First-principles data

We ran SCAN on trigonal MoCrS₂Se₂ (space group P3m1, No. 156) (remark: doubtful: the gap is so narrow that the bands may be crossed or inverted) and found that its calculated smallest direct gap is 0.689 eV.

We ran DFT (PBEsol) on rutile (titanium dioxide) (ε_biax = +1.2% in the (001) plane) and found that its energy relative to the unstrained structure is 3.035 meV per atom and its average in-plane stress (tensile positive) is 4.216 GPa.

When tetragonal Cr₂PCl (space group P4̄m2, No. 115) is calculated with BLYP (remark: without LO-TO splitting), the top zone-centre optical mode is 356 1/cm.

We ran DFT-LDA on orthorhombic MnFe₃Ge₈ (space group C222, No. 21) (+1% strain applied along the [010] axis) and found that its cell parameter a is 4.840 Å, its b-axis lattice constant is 8.219 Å, its c-axis length is 8.130 Å, its ρ_calc is 8.253 g cm⁻³, its average nearest-neighbor distance ⟨dNN⟩ is 2.467 Å and its shortest Ge nearest-neighbour distance is 2.481 Å.

We ran DFT (PBEsol) on monoclinic ordered Cd₀.₂₅Mg₀.₇₅F₂ (space group C2/m, No. 12) (remark: without LO-TO splitting) and found that its top zone-centre optical mode is 500 1/cm.

When NaTl-type lithium aluminide is calculated with AM05, the density of states within about 0.2 eV of the Fermi energy is 0.202 states/eV per atom, the mean magnitude of the group velocity on the Fermi surface is 5.517 10⁵ m/s, the G_Hill is 39.03 GPa, the polycrystalline Young's modulus (Hill) is 94.41 GPa, the elastic stiffness coefficient c11 is 80.58 GPa and the elastic stiffness coefficient c12 is 40.94 GPa.

In the lab, Nb2O5 (P2/m) shows a band gap of 3.1 eV (monoclinic, powder, diffuse reflectance spectroscopy). When monoclinic Nb₂O₅ (niobium pentoxide) (space group P2/m, No. 10) is calculated with DFT (PBEsol), the calculated energy band gap is 1.68 eV.

We ran DFT (PBE) on a freestanding sheet of SnO (tin monoxide) (uniaxially strained by +4.8% along a shortest lattice vector, transverse dimensions unchanged) and found that its calculated energy band gap is 2.69 eV.